[DFT (PBEsol)] orthorhombic Y2Ir3AuSi4 in C222, point defect As_Si (site 2 of 3), 1/12 substitution: average DOS within approximately ±0.4 eV of the Fermi level = 0.510 states/eV per atom
[r2SCAN meta-GGA] LaOAt, neutral At vacancy in a sheet, 24-atom cell, from the pure elements: E_form = 3.53 eV
[TASK] wurtzite AlAs in P63mc: mh* (harmonic average over directions) = 0.396 m_0
[DFT (PBEsol)] monoclinic Sc5GeTe5 in C2/m: bulk modulus = 58 GPa
[DFT-LDA] hexagonal Mg3PtAl3Ge2 in P-62m, point defect Si_Ge, 1/6 substitution (remark: doubtful: it includes the strain energy of another functional's geometry): energy of substitution = 0.27 eV
[r2SCAN meta-GGA] monoclinic HfTiTe4 in P2/m, isolated sheet, 2 layers thick: average DOS within approximately ±0.2 eV of the Fermi level = 0.271 states/eV per atom
[r²SCAN+rVV10] rhombohedral SrGe2P2 in R-3m, isolated sheet, 1 ML: mean distance to the closest neighbouring atom = 2.602 Å, vertical distance between the top and bottom atoms = 6.559 Å, lattice constant a = 3.789 Å
[DFT (PBEsol)] BaYAg2 in P4/mmm: lowest optical phonon frequency at Γ (imaginary shown as negative) = 56.95 cm⁻¹
[DFT (PBEsol)] hexagonal La3NiSn in P63/mmc (remark: without LO-TO splitting): highest-frequency Γ mode without LO–TO splitting = 163 cm⁻¹
[r2SCAN meta-GGA] rhombohedral In5NP3As in R3m: volume = 24.1 Å^3/atom
[r²SCAN+SOC] orthorhombic Pd4BiAs3 in Imm2 (remark: doubtful: it includes the strain energy of another functional's geometry): E_f = -0.30 eV atom⁻¹
[MACE-MPA-0 (machine-learned potential)] monoclinic MgY2HfO6(010) surface in P21/c, thickness t = 8.5 Å: specific surface energy = 1.32 J/m^2
[vdW-DF-cx] tetragonal Y4ScS4(101) surface in I4/m, thickness t = 9.1 Å (remark: doubtful: it includes the strain energy of another functional's geometry): specific surface energy = 1.33 J/m^2
[HSE06 hybrid DFT] tetragonal Y5Cu4Al(110) surface in P4/mmm, thickness t = 4.9 Å: theoretical electronic band gap = 0.00 eV
[PET-OMat-S (machine-learned potential)] Cu4MnTe4 in I-42m: volume = 23.7 Å^3/atom
[HSE06 hybrid DFT] chalcopyrite MgSiP2, point defect Zr_Mg, 1/10 substitution: theoretical largest energy gap near the Fermi level = 1.307 eV, theoretical E_LUMO − E_HOMO = 0.290 eV, net μ_spin per cell = 2 μ_B, maximum local spin moment = 0.942 μ_B [expt.: undoped MgSiP2 (chalcopyrite, I-42d): band gap 2.34 eV (UV-vis-NIR transmittance)]
[HSE06 hybrid DFT] cubic NiSbTe(110) surface in P213, thickness t = 8.9 Å: theoretical electronic band gap = 0.00 eV
[optPBE-vdW] Na3Ba3As2Bi in P-62m: mh* (harmonic average over directions) = 0.252 m_0
[DFT (PBEsol)] NiZn2O4 in Imma, neutral O vacancy (next to 2 Ni and 2 Zn), 28-atom cell: average DOS within approximately ±0.4 eV of the Fermi level = 0.351 states/eV per atom, spin polarization P close to the Fermi level = -5.39 %, net μ_spin per cell = 2.508 μ_B, maximum local spin moment = 0.608 μ_B
[HSE06 hybrid DFT] orthorhombic CsAu2P(010) surface in Cmcm, thickness t = 21.6 Å: theoretical lowest direct band-gap energy E_dir = 1.637 eV
[DFT-LDA] AlSb in F-43m, Ge substituting for Al, 1 in 27: theoretical largest energy gap near the Fermi level = 0.276 eV, theoretical E_LUMO − E_HOMO = 0.000 eV [expt.: undoped AlSb (F-43m): band gap 1.65 eV (300 K)]
[TM] CoPt5Ni4 in P4/mmm: average DOS within approximately ±0.4 eV of the Fermi level = 1.209 states/eV per atom, spin polarization P close to the Fermi level = -43.36 %, maximum local spin moment = 1.959 μ_B
[HSE12] tetragonal Mg4Y5Zn(101) surface in P4/mmm, thickness t = 10.8 Å: theoretical electronic band gap = 0.00 eV
[DFT (PBEsol)] SrMg8Zn4 in I4/mmm, neutral N interstitial, 52-atom cell: average DOS within approximately ±0.4 eV of the Fermi level = 0.396 states/eV per atom
[HSE06 hybrid DFT] tetragonal CuZn2AlTe4 in I-42m, point defect Sn_Al, 1/5 substitution: theoretical largest energy gap near the Fermi level = 0.809 eV, theoretical E_LUMO − E_HOMO = 0.416 eV, net μ_spin per cell = 1 μ_B, maximum local spin moment = 0.137 μ_B
[HSE06 hybrid DFT] tetragonal FeNiZn2 in P4mm, point defect Va_Fe^0, periodic cell with 32 atoms: average DOS within approximately ±0.4 eV of the Fermi level = 0.261 states/eV per atom, spin polarization P close to the Fermi level = -22.32 %, net μ_spin per cell = 25.26 μ_B, maximum local spin moment = 3.270 μ_B
[PBEsol+DMFT] orthorhombic MgMnHfSe4 in Imma, point defect Bi_Mn, 1/4 substitution: largest long-lived d-shell local moment in the paramagnetic state = 4.798 μ_B, max. instantaneous d moment = 4.819 μ_B
[DFT (PBEsol)] L12 Fe3Pt in Pm-3m, V substituting for Fe, 1 in 24 (remark: doubtful): energy of substitution = -1.00 eV
[DFT (PBEsol)] tetragonal In in I4/mmm, point defect As_In, 1/32 substitution: average DOS within approximately ±0.4 eV of the Fermi level = 0.420 states/eV per atom
[MS0] orthorhombic SrH4N2 in Fddd, point defect Rb_Sr, 1/4 substitution: theoretical largest energy gap near the Fermi level = 2.745 eV, theoretical E_LUMO − E_HOMO = 0.000 eV
[HSE06 hybrid DFT] rhombohedral Ge2Si7C in R3m, point defect Va_Si^0 (site 5 of 7), 30-atom cell, chemical potentials of the pure elements (remark: doubtful: it includes the strain energy of another functional's geometry): E_form = 1.76 eV
[DFT (PBEsol)] UFeGe in P21/m: lattice constant a = 6.688 Å, lattice parameter b = 4.361 Å, lattice parameter c = 6.823 Å